Calculated properties

* wurtzite GaN (P63mc), +2.4% biaxial strain in the (11-20) plane: PBEsol (remark: without LO-TO splitting) highest Γ-point phonon frequency 641 cm⁻¹; vs measured: unstrained GaN (P63mc): highest zone-centre phonon 692 cm⁻¹ (300 K, inelastic x-ray scattering)
* cubic Ga4C (P-43m): LDA electronic DOS in a window of about ±0.2 eV centered on the Fermi energy 0.321 states/eV per atom